Calculated properties

- PrLuSe3 in Cmcm: RPBE volume per atom 27.5 Å³ per atom; vs experiment: volume 25.67 Å³/atom (193 K, diffraction)
- skutterudite cobalt triarsenide: revTPSS volume per atom 17.0 Å³ per atom; vs experiment: volume 17.26 Å³/atom (diffraction)